## CrMo<sub>7</sub>N<sub>8</sub> (space group P3m1)
PBE results
V/N: 9.9 Å³/atom

## Rh<sub>2</sub>Si<sub>2</sub>Y (space group I4/mmm), pressurized to 6 GPa
MACE-MPA-0 (machine-learned potential) results
remark: without LO-TO splitting
highest Γ-point phonon frequency: 458 cm^-1

## Mo<sub>2</sub>W (space group Fmmm), -0.75% (001) biaxial strain
SevenNet-l3i5 (machine-learned potential) results
V/N: 16.0 Å³/atom

## SSeZr, 2D sheet
PBEsol results
E<sub>vac</sub> − E<sub>CBM</sub>: 5.68 eV

## AsNbO<sub>6</sub>Pb<sub>2</sub> (space group Pmm2)
PBE results
E<sub>f</sub>: -1.61 eV per atom

## MoReS<sub>8</sub>W<sub>2</sub> (space group P3m1), -0.8% (0001) biaxial strain
GFN1-xTB (tight binding) results
remark: doubtful: it relaxed to a cell whose proportions differ from the given one's by over 8%
V/N: 17.0 Å³/atom

## AgIn5S8 (space group F-43m), +2% biaxial strain in the (001) plane
PBEsol results
V/N: 22.7 Å³/atom

## rock-salt zinc sulfide
PBEsol results
ΔE (vs. P63mc phase): 269.7 meV per atom

## Pb2FeNbO6 (space group P4/mmm), -1.6% biaxial strain in the (001) plane
r2SCAN results
near-Fermi-level density of states (DOS, window half-width ≈ 0.2 eV): 0.144 states/eV per atom
spin polarization ratio near the Fermi energy: -68.63 %
largest single-site spin moment (m<sub>max</sub>): 4.001 Bohr magnetons
ΔE vs. the undeformed cell: 7.019 meV per atom
mean in-plane stress σ<sub>∥</sub> (positive = tensile): -5.348 GPa
experiment: unstrained PbFe0.5Nb0.5O3 (alloy, rhombohedral perovskite, R3): ordered moment = 2.55 μB (polycrystal, for Fe, 4.2 K, neutron diffraction)

## TiNb2CN2 (space group Imm2)
PBEsol results
a-axis lattice constant: 3.066 Å
cell length b: 4.338 Å
lattice parameter c: 9.299 Å
volumetric mass density: 7.351 g/cm³
nearest-neighbor distance averaged over all atoms: 2.145 Å
minimum distance from Nb to its nearest neighbors: 2.170 Å

## Sn2Si4C5Ge (space group P3m1), -2% biaxial strain in the (0001) plane
rev-vdW-DF2 results
a-axis lattice constant: 3.104 Å
lattice parameter c: 19.38 Å
volumetric mass density: 4.955 g/cm³
nearest-neighbor distance averaged over all atoms: 1.987 Å
minimum distance from Si to its nearest neighbors: 1.879 Å
maximum first-shell bond length around silicon: 1.905 Å

## CuAu-ordered InGaP2 (space group P-4m2)
PBEsol results
electron band mass: 0.08 m_e
experiment: InGaP2 (alloy, F-43m): electron mass = 0.092 m_e (film, optically detected cyclotron resonance)